Calculated properties

rev-vdW-DF2 gives Pb<sub>2</sub>Ga<sub>2</sub>Te<sub>5</sub> (P-3m1) (remark: doubtful: it relaxed to a cell whose proportions differ from the given one's by over 8%) an average volume per atom of 29.9 Å^3/atom.
DFT (PBEsol) gives Ta<sub>3</sub>W<sub>2</sub>C<sub>5</sub> (R-3m) (under biaxial strain of +3% in the (0001) plane) an average volume per atom of 11.1 Å^3/atom.
DFT (LDA) predicts that germanium has an average volume per atom of 22.2 Å^3/atom. Measurements on it find a volume of 22.64 Å³/atom (298 K, diffraction).
rev-vdW-DF2 gives Sn2AsBr (Pmn21) (+1% biaxial strain in the (010) plane) an average volume per atom of 29.7 Å^3/atom.
DFT (PBE) gives La<sub>2</sub>MoN<sub>2</sub>O<sub>2</sub> (P-6m2) (pressure: 5 GPa) an average volume per atom of 14.9 Å^3/atom.
DFT (PBEsol) gives AgInNb<sub>2</sub>O<sub>7</sub> (I-4m2) (pressure: 2.5 GPa) an average volume per atom of 13.7 Å^3/atom.
GFN1-xTB (tight binding) predicts that Ga<sub>2</sub>Al<sub>3</sub>PAs<sub>4</sub> (I-4m2) has an average volume per atom of 22.4 Å^3/atom.
rev-vdW-DF2 predicts that BN (Fm-3m) has an average volume per atom of 5.4 Å^3/atom. In experiments on BN (F-43m), the volume is 5.91 Å³/atom (diffraction).
DFT (PBE) gives Mg<sub>2</sub>Cd<sub>2</sub>Se<sub>3</sub>Te (Cm) (under biaxial strain of -1.2% in the (001) plane) an average volume per atom of 29.7 Å^3/atom.
PET-MAD-S 1.6 (machine-learned potential) predicts that Ag<sub>2</sub>In<sub>2</sub>SeTe<sub>3</sub> (P1) has an average volume per atom of 32.4 Å^3/atom.
DFT (PBE) predicts that Sm<sub>2</sub>Fe<sub>4</sub>Co<sub>13</sub> (R3m) has an average volume per atom of 13.0 Å^3/atom.
SCAN gives La2IrIn8 (P4/mmm) (+3.6% biaxial strain in the (001) plane) an average volume per atom of 25.9 Å^3/atom. As measured, unstrained La2IrIn8 (P4/mmm) has a volume of 24.79 Å³/atom (293 K, diffraction).